Experimentally, MgSiN2 (Pna21) has a band gap of 5.6 eV (X-ray emission and absorption). DD-RSH-CAM predicts that chalcopyrite magnesium silicon nitride in I-42d has a theoretical energy band gap of 5.79 eV.

r2SCAN meta-GGA gives Cu9Al3Si (copper aluminum silicide) in P-43m a theoretical energy band gap of 0.00 eV.

HSE06 hybrid DFT predicts that Tl4OsO5 (thallium osmium oxide) in I4 has a theoretical energy band gap of 1.30 eV.

HSE06 hybrid DFT gives ordered Mg0.75Cd0.25Po in I-42m a theoretical energy band gap of 1.45 eV.

HSE06 hybrid DFT predicts that Bi2Po3 in R-3m has a theoretical energy band gap of 0.00 eV.

HSE06 hybrid DFT predicts that Ca2SmTaO6 (calcium samarium tantalum oxide) in P21 (remark: 4f levels left out) has a theoretical energy band gap of 6.12 eV.

HSE06 hybrid DFT predicts that Ta2Fe4InGa in P4/mmm has a theoretical energy band gap of 0.00 eV.

In the lab, CaCl2 (Pnnm) shows a band gap of 10.5 eV (single crystal, XPS and quantum yield). PBE0 gives CaCl2 (calcium dichloride) in Fm-3m a theoretical energy band gap of 7.04 eV.

r2SCAN meta-GGA gives ZnBe3Te4 (zinc beryllium telluride) in Pmn21 a theoretical energy band gap of 2.19 eV.

Measurements on NaBiW2O8 (alloy, I41/a) find a band gap of 3.47 eV (optical absorption). HSE06 hybrid DFT gives NaBiW2O8 (sodium bismuth double tungstate) in P-1 a theoretical energy band gap of 4.58 eV.

r2SCAN meta-GGA predicts that AlSbO3 in R-3 has a theoretical energy band gap of 3.42 eV.

HSE06 hybrid DFT gives NaCu2SiS2F3 in P-4 a theoretical energy band gap of 2.14 eV.

r2SCAN meta-GGA predicts that Cu15Zn8GeS24 in P3m1 has a theoretical energy band gap of 0.00 eV.

r2SCAN+rVV10 predicts that TlInAl2As4 (thallium indium aluminum arsenide) in I-4 has a theoretical energy band gap of 0.84 eV.

HSE06 hybrid DFT predicts that Sr2SiO4 (distrontium silicate) in Pnma has a theoretical energy band gap of 5.20 eV.

HSE06 hybrid DFT predicts that TiCl2 in P63/mmc has a theoretical energy band gap of 1.30 eV.

r2SCAN+U predicts that BaPb3Fe2Nb2O12 in Pmn21 has a theoretical energy band gap of 2.39 eV.

In experiments on BiNbO4 (Pnna), the band gap is 3.08 eV (powder, diffuse reflectance). DD-RSH-CAM with spin-orbit coupling predicts that BiNbO4 (bismuth orthoniobate) in C2/c has a theoretical energy band gap of 3.90 eV.

rev-vdW-DF2 gives LiMoOCl2F3 in C2/m a theoretical energy band gap of 1.37 eV.

Experiment gives Ti3O5 (C2/m) a band gap of 0.3 eV (single crystal, 295 K, onset of optical conductivity from polarized reflectivity). r2SCAN+U gives Ti3O5 in Cc a theoretical energy band gap of 0.93 eV.

HSE06 hybrid DFT predicts that PdGe2O6 in P-31m has a theoretical energy band gap of 1.78 eV.

HSE06 hybrid DFT predicts that LiZnGaGeP2S2 in P-421m has a theoretical energy band gap of 1.85 eV.

TASK gives Sn3W2O9 in P63/m a theoretical energy band gap of 3.25 eV.

Experiment gives MgPtSi (phase not stated) a band gap of 0 eV (a metal, no gap). r2SCAN meta-GGA gives MgPtSi (magnesium platinum silicide) in Pnma a theoretical energy band gap of 0.00 eV.

HSE06 hybrid DFT gives Be2Si2C3 in I-4m2 a theoretical energy band gap of 1.50 eV.

r2SCAN meta-GGA gives Mn3Ni2Zn intermetallic in P4/mmm a theoretical energy band gap of 0.00 eV.

r2SCAN+rVV10 predicts that Na2LaO2 in P-3m1 has a theoretical energy band gap of 0.00 eV.

r2SCAN meta-GGA gives Ti2SiN in P63/mmc a theoretical energy band gap of 0.00 eV.

HSE06 hybrid DFT gives KSmO2 in I41/amd (remark: 4f levels left out) a theoretical energy band gap of 4.57 eV.

HSE06 hybrid DFT gives Zn4H2SCl4 in P63mc a theoretical energy band gap of 4.86 eV.

r2SCAN meta-GGA gives Sc4TiN5 in I4/m a theoretical energy band gap of 0.00 eV.

HSE06 hybrid DFT predicts that CaAuO2 (calcium gold oxide) in Cmce has a theoretical energy band gap of 2.35 eV.